First-principles data

MoWTe₃S in P3m1 by HSE06 => calculated electronic band gap 0.78 eV
AlB2-type titanium diboride in P6/mmm by revPBE => calculated electronic band gap 0.00 eV; vs measured: band gap = 0 eV (a metal, no gap)
Zn₄Pt₄In₃Mg in Pmm2 by PBE => calculated electronic band gap 0.00 eV
Al₅Co₄Ti₃ in Pm by optB88-vdW => calculated electronic band gap 0.00 eV
aluminum arsenide (AlAs), (110)-oriented film, thickness ≈ 14 Å by HSE06@PBE => calculated electronic band gap 1.47 eV
ε-FeSi-type nickel monosilicide by vdW-DF-C09 => calculated electronic band gap 0.00 eV; vs measured: NiSi (Pnma): band gap = 0 eV (a metal, no gap)
AlGaSbAs in R3m, (11-20) surface plane, 6.3 Å thick by LDA => calculated electronic band gap 0.18 eV
β-Ge3N4 in P63/m, (0001) surface, 6.2 Å film by LDA => calculated electronic band gap 0.96 eV
MgZn3O4 in R3m, (11-20) surface, 6.5 Å film by HSEsol => calculated electronic band gap 3.27 eV; vs measured: MgZn3O4 (alloy, P63mc): band gap = 3.83 eV (film, optical absorption)
InScO₃ in R3c by SCAN => calculated electronic band gap 3.46 eV
Li₂HCl in R-3m, (11-20) surface plane, 15.0 Å thick by HSE06@PBE => calculated electronic band gap 4.73 eV
MgNSe₃ in R-3, isolated sheet, 2 ML by PBEsol+D3(BJ) => calculated electronic band gap 0.00 eV
Cu₂AuAsSeS₃ in Cm by LDA => calculated electronic band gap 0.00 eV
alpha-cesium chloride by TPSS => calculated electronic band gap 5.55 eV; vs measured: band gap = 8.3 eV
Si₂Ge₅C in P-42m by r²SCAN => calculated electronic band gap 0.00 eV
WTaN₂ in P-6m2, (11-20) surface plane, 7.2 Å thick by PBE => calculated electronic band gap 0.00 eV
dibarium nitride (Ba₂N) in R-3m, (11-20) surface plane, 3.9 Å thick by AM05 => calculated electronic band gap 0.00 eV; vs measured: bulk Ba2N (R-3m): band gap = 0 eV (metallic, no gap)
GeSb₂Se₂Te₂ in R3m by LDA+SOC (remark: doubtful: the gap is so narrow that the bands may be crossed or inverted) => calculated electronic band gap 0.06 eV
magnesium metavanadate (MgV₂O₆) in C2/m, (110) surface plane, 12.7 Å thick by PBE0 => calculated electronic band gap 4.77 eV
GaIn₃Se₃S in Pm, isolated sheet, 1 monolayer by PBE0@PBE => calculated electronic band gap 3.11 eV
Ga2NP in P3m1, (11-20) surface, 3.5 Å film by PBE => calculated electronic band gap 2.33 eV
TaCaO₃ in Pm-3m by PBE => calculated electronic band gap 0.00 eV
cesium tin(IV) iodide double perovskite, (111) surface plane, 7.0 Å thick by PBE => calculated electronic band gap 0.70 eV
InGa₃As₃Bi in Amm2 by HSE06 (remark: doubtful: the step to a band edge, which was taken from another method's bands, may not hold here) => calculated electronic band gap 0.00 eV
tungsten mononitride (WN), (11-20)-oriented film, thickness ≈ 7 Å by LDA => calculated electronic band gap 0.00 eV
InSc₂YN₄ in I-4m2, (100) surface plane, 9.3 Å thick by r²SCAN => calculated electronic band gap 1.34 eV
orthorhombic tin monosulfide in Pnma, (010) surface plane, 10.1 Å thick by HSE06 => calculated electronic band gap 1.38 eV; vs measured: bulk SnS (herzenbergite, Pnma): band gap = 1.1 eV (indirect)
orthorhombic germanium selenide, isolated sheet, 1 monolayer by vdW-DF-cx => calculated electronic band gap 1.10 eV; vs measured: GeSe (Pnma): band gap = 1.26 eV (nanostructure, 4 layers, diffuse reflectance)
TlAgTe in Pnma by LDA => calculated electronic band gap 0.48 eV
B11 CuTi, (001) surface plane, 11.8 Å thick by r²SCAN => calculated electronic band gap 0.00 eV
baddeleyite-type TaNO, (001) surface plane, 5.1 Å thick by PBE => calculated electronic band gap 2.00 eV; vs measured: bulk TaNO (P21/c): band gap = 2.5 eV (approximate value)
ZrHfS₄ in P2/m by HSE06@PBE => calculated electronic band gap 1.61 eV